We ran PBE0 on paraelectric antimony sulfoiodide (No. 62) and found that its volume is 32.7 Å³ per atom. As measured, SbSI (Pnma) has a volume of 29.73 Å³/atom (diffraction).
We ran HSEsol on ThCr2Si2-type BaPd₂As₂ and found that its enthalpy of formation is -0.91 eV atom⁻¹.
When Ti₂Ag (No. 139) is calculated with MS2, the volume is 16.9 Å³ per atom.
We ran HSEsol on Fe3Al2Si3O12 (Ia-3d) and found that its volume is 9.3 Å³ per atom. As measured, it has a volume of 9.54 Å³/atom (100 K, diffraction).